According to DFT (PBEsol), orthorhombic ordered Cs<sub>0.5</sub>Rb<sub>0.5</sub>O (space group C222<sub>1</sub>) has a formation energy per atom of -1.07 eV atom⁻¹. In experiments on KN3 (I4/mcm), the formation enthalpy is -1.7 kJ/mol, or -0.004405 eV/atom (298 K, tabulated standard enthalpy of formation). According to r2SCAN meta-GGA, tetragonal potassium azide has a formation energy per atom of -0.19 eV atom⁻¹.